Computed values

orthorhombic silicon dioxide (SiO$_{2}$) (Ima2), -0.75% strain applied along the [100] axis by non-SCC DFTB (tight binding) => volume 17 Å³/atom [observed: unstrained SiO2 (P3221): volume = 12.57 Å³/atom (diffraction)]
FeNiB2 (Pmc21), +2.25% biaxial strain in the (001) plane by PET-MAD-S 1.6 (machine-learned potential) => volume 8 Å³/atom